First-principles data

Formula	Symmetry	System	experimental value	Functional	Remark	Result
ScHf4AlN2	P-6m2	-	-	PBE	-	density of states within about 0.4 eV of the Fermi level 0.620 states/eV per atom
(100)-oriented NbWSi$_{4}$ surface	Cmmm, orthorhombic	film thickness 9.1 Å	-	r2SCAN	-	surface energy 2.25 J/m²
Li$_{2}$AuCd	Fm$\bar{3}$m, cubic	$\mathrm{Ga_{Cd}}$, 1 out of 8	-	AM05	doubtful: it includes the strain energy of another functional's geometry	substitution energy 0.03 eV
Si$_{5}$C$_{3}$Ge$_{2}$	Cm, monoclinic	$\mathrm{Bi_{Si}}$ (site 5 of 5), 1 out of 15	-	LDA	doubtful: it includes the strain energy of another functional's geometry	substitution energy 2.18 eV
CoPtNi	P3m1, trigonal	-	-	PET-OMat-S (machine-learned potential)	-	elastic constant C44 78.64 GPa; Poisson's ratio (Hill average) 0.298; longitudinal speed of sound in a polycrystal 4.990 km/s; transverse speed of sound in a polycrystal 2.678 km/s; elastic Debye temperature 380.9 K
ε-zirconium dihydride	-	$\mathrm{N_{H}}$, 1 out of 32	-	r2SCAN	-	density of states within about 0.4 eV of the Fermi level 0.278 states/eV per atom
TiW$_{2}$CN$_{2}$	P$\bar{6}$m2, hexagonal	$\mathrm{Mn_{W}}$, 1 out of 8	-	r2SCAN+rVV10	doubtful	substitution energy 1.73 eV
tetragonal strontium molybdate	-	-	volume = 14.55 Å³/atom (diffraction)	PBE	-	volume 15.2 Å³ per atom
SnPbGe$_{2}$Si$_{2}$	P1, triclinic	-	-	PBEsol	-	density 5.638 g/cm³; mean distance to the nearest neighbour 2.481 Å; mean distance from Sn to its 4 nearest neighbours 2.750 Å; mean distance from Pb to its 4 nearest neighbours 2.792 Å
YLuV$_{2}$O$_{8}$	I$\bar{4}$, tetragonal	-	-	HSE06	-	calculated band gap 4.08 eV
TaMoS$_{4}$	-	neutral $\mathrm{Ta_{Mo}}$ in a sheet, simulation box of 36 atoms	-	r2SCAN	-	height between the outermost atoms 3.132 Å; mean outward shift of the defect site's first shell of neighbours 0.030 Å; largest shift of a host atom 0.090 Å
skippenite (Bi$_{2}$Se$_{2}$Te)	-	neutral $\mathrm{Bi_{Se}}$, simulation box of 35 atoms	-	r2SCAN+D3(BJ)	doubtful	net spin moment of the cell 0.500 μB; largest spin moment on one atom 0.070 μB
ZrTiAl$_{2}$Sb$_{2}$	F222, orthorhombic	neutral $\mathrm{V_{Ti}}$, simulation box of 36 atoms	-	PBE	-	density of states within about 0.4 eV of the Fermi level 0.539 states/eV per atom
Cu$_{3}$Ni$_{3}$Se$_{5}$S	P3m1, trigonal	-	-	r2SCAN	-	volume 18.0 Å³ per atom
HgZnSe2	R3m	neutral Zn vacancy, 28-atom cell, from the pure elements	-	PET-OMat-S (machine-learned potential)	-	defect formation energy 2.59 eV
(100)-oriented In$_{2}$AlAs$_{3}$ surface	I$\bar{4}$m2, tetragonal	film thickness 8.5 Å	-	HSE06@PBE	-	calculated band gap 1.57 eV
TiNbGe2	Cmmm	(010) surface, 4.7 Å film	-	PW91	doubtful: it includes the strain energy of another functional's geometry	surface energy 0.87 J/m²
Si2SnGe	Pm	-	-	GFN1-xTB (tight binding)	-	volume 24.8 Å³ per atom
BiNb$_{2}$SbS$_{4}$	P$\bar{3}$m1, trigonal	-	-	PBE	-	lattice constant a 3.387 Å; lattice constant c 17.43 Å
MnSe (manganese selenide)	P6$_{3}$/mmc, hexagonal	(10$\bar{1}$0) facet, film thickness 13.1 Å	-	PBE	not the ground state	density of states within about 0.2 eV of the Fermi level 0.577 states/eV per atom; spin polarisation near the Fermi level 22.33 %; largest spin moment on one atom 4.284 μB
WSeTe	P$\bar{6}$m2, hexagonal	neutral $\mathrm{Se_{Te}}$, 24-atom supercell, elemental reference states	-	LDA	doubtful: it includes the strain energy of another functional's geometry	defect formation energy -0.76 eV
Ag (silver)	Fm$\bar{3}$m, cubic	(001) facet, film thickness 12.4 Å	Ag (Fm-3m): mean surface energy = 1.14 J/m² (crystal-vapour)	PBEsol	doubtful: it includes the strain energy of another functional's geometry	surface energy 1.08 J/m²
AgCu$_{2}$Sn	Pmn2$_{1}$, orthorhombic	-	-	PET-OMAD-S (machine-learned potential)	-	shear modulus (Hill average) 32.49 GPa; Young's modulus (Hill average) 88.50 GPa; Poisson's ratio (Hill average) 0.362; longitudinal speed of sound in a polycrystal 3.955 km/s; transverse speed of sound in a polycrystal 1.839 km/s; elastic Debye temperature 248.5 K
NbSiC2	R3m	-	-	revPBE	-	density of states within about 0.4 eV of the Fermi level 0.404 states/eV per atom